Crystal  Symmetry  Theory  Remark  Volume [Å³/atom]  experiment
Ti2Mo2CN  #44  PBEsol  -  12  -
BaSr3Cu2As2O2  #6  r²SCAN  -  22  -
Sc2SiBr2  C2/m  rev-vdW-DF2  -  24  -
distrontium copper trioxide  #71  PBEsol  doubtful: it relaxed to a cell whose proportions differ from the given one's by over 8%  14  volume = 14.54 Å³/atom (diffraction)
Ti2Cr2N3  Fmmm  PET-OMat-S (machine-learned potential)  -  10  -
Sc5AgSe6S2  #160  N12  -  23  -
Hg3Zn3Se3STe2  #8  PBEsol  -  27  -
V12GaCoRh2  #202  MACE-MPA-0 (machine-learned potential)  -  13  -